Simulation summary

When Fe3Al2B2 (space group Cmmm, No. 65) is calculated with DFT-r2SCAN, the bulk modulus is 173 GPa.
When CoGeS4 (space group R-3m, No. 166) is calculated with r2SCAN+rVV10 (remark: the magnetic order is undecided), the largest atomic moment is 0.18 μB, the magnetisation is 0.03 T, the size of the spin polarisation at Fermi level is 10 % and the lead of parallel spins over the best other order is 1 meV per magnetic atom.
When LiCaAs (space group P-62m, No. 189) is calculated with DFT-r2SCAN, the density is 3.24 g/cm³, the energy above competing phases is 5 meV/atom and the cohesive energy is 3.41 eV/atom.
We ran DFT-HSE06 on OI-titania (space group Pbca, No. 61) and found that its theoretical least direct gap is 3.80 eV. In experiments on it, the band gap is 3.0 eV (brookite).
We ran DFT-r2SCAN on YTh2O2Se3 (space group I4/mmm) and found that its net magnetic moment is 0.0 μB/atom.
We ran r2SCAN+rVV10 on Pt2TiSiS6 (space group Cmc21, No. 36) and found that its volume is 19 Å³/atom.
When Li3In3Sn5 (space group P-42m) is calculated with r2SCAN+rVV10, the formation energy is -0.2 eV/atom.
We ran DFT-r2SCAN on perovskite neodymium chromite and found that its volume is 12 Å³/atom. When NdCrO3 (Pnma) is measured, the volume is 11.33 Å³/atom (diffraction).
When CaRu2O6 (space group Pnma, No. 62) is calculated with DFT-r2SCAN, the shear modulus is 86 GPa and the Young's modulus is 216 GPa.
When Co2Be (space group I4/mcm) is calculated with DFT-PBEsol, the largest atomic moment is 1.31 μB, the magnetisation is 1.05 T, the size of the spin polarisation at Fermi level is 58 % and the lead of parallel spins over the best other order is 55 meV per magnetic atom.
We ran DFT-r2SCAN on CoGaAl2 (space group Cm) (no spin) and found that its density is 5.30 g/cm³, its cohesive energy is 4.01 eV/atom and its states at Fermi level is 0.227 per eV per atom.
We ran r2SCAN+rVV10 on thallium gallium diselenide(010) surface (space group Cc, No. 9) and found that its surface energy is 0.5 J/m2.
We ran DFT-r2SCAN on V2AgAl (space group P4/mmm, No. 123) and found that its density is 6.57 g/cm³, its cohesive energy is 4.11 eV/atom and its states at Fermi level is 0.49 per eV per atom.
We ran DFT-r2SCAN on LiNiN (space group Pmc21, No. 26) and found that its largest atomic moment is 0.83 μB, its magnetisation is 0.00 T and its lead of parallel spins over the best other order is -93 meV per magnetic atom.
When Mn2CrO6 (space group P42/mnm) is calculated with DFT-r2SCAN, the volume is 9 Å³/atom.
When Cu3ZnO4 (space group P-43n, No. 218) is calculated with r2SCAN+rVV10, the formation energy is -1.0 eV/atom.
When FeTa3N6 (space group Pna21, No. 33) is calculated with DFT-r2SCAN, the volume is 12 Å³/atom.
When CoPd2ZrO6 (space group Imma, No. 74) is calculated with r2SCAN+U (remark: the magnetic order is undecided), the largest atomic moment is 1.92 μB, the magnetisation is 0.11 T and the size of the spin polarisation at Fermi level is 30 %.
When TiWS4 (space group P2, No. 3) is calculated with r2SCAN+rVV10, the density is 5.08 g/cm³, the energy above competing phases is 46 meV/atom, the cohesive energy is 5.44 eV/atom and the states at Fermi level is 0.10 per eV per atom.
We ran DFT-r2SCAN on Co3Ru4Al (space group Im-3m) and found that its volume is 13 Å³/atom.
We ran r2SCAN+rVV10 on indium(I) sulfide(0001) surface (space group P63/mmc, No. 194) and found that its surface energy is 0.3 J/m2.
We ran DFT-r2SCAN on CaTmMn2C2 (space group P-4m2, No. 115) and found that its density is 5.74 g/cm³, its energy above competing phases is 90 meV/atom and its states at Fermi level is 0.29 per eV per atom.
We ran DFT-HSE06 on Fr2BiH (space group I4mm, No. 107) and found that its theoretical band gap is 0.9 eV.
We ran DFT-HSE06 on germanium(IV) sulfide (space group P-42c, No. 112) and found that its theoretical band gap is 3.9 eV. In experiments on GeS2 (amorphous), the optical gap is 3.07 eV.
When BaGe2O4 (space group Pnma) is calculated with DFT-r2SCAN, the theoretical band gap is 4.2 eV.
We ran DFT-r2SCAN on Ge2NbO6 (space group Cmcm, No. 63) and found that its theoretical least direct gap is 0.69 eV.
We ran r2SCAN+rVV10 on PdTa2O7 (space group C2221, No. 20) and found that its formation energy is -2.3 eV/atom.
We ran DFT-HSE06 on Pr2MgCrO6 (space group P-1, No. 2) and found that its formation energy is -2.9 eV/atom.
When BiSe3 (space group P-31m, No. 162) is calculated with r2SCAN+D4, the formation energy is -0.1 eV/atom.
When SrRu4O12 (space group Im-3, No. 204) is calculated with DFT-r2SCAN, the density is 5.62 g/cm³, the energy above competing phases is 162 meV/atom, the cohesive energy is 4.74 eV/atom and the states at Fermi level is 0.26 per eV per atom.
We ran r2SCAN+U on YMnBO5 (space group P21/c, No. 14) and found that its formation energy is -2.8 eV/atom.
When ordered Hg0.2Cd0.8S(211) surface (space group I-4, No. 82) is calculated with r2SCAN+rVV10 (remark: may be polar), the surface energy is 0.7 J/m2.